crystal; space group; method; volume [Å³/atom]; experiment
NaMnO2; #59; r²SCAN+U; 11; volume = 10.84 Å³/atom (diffraction)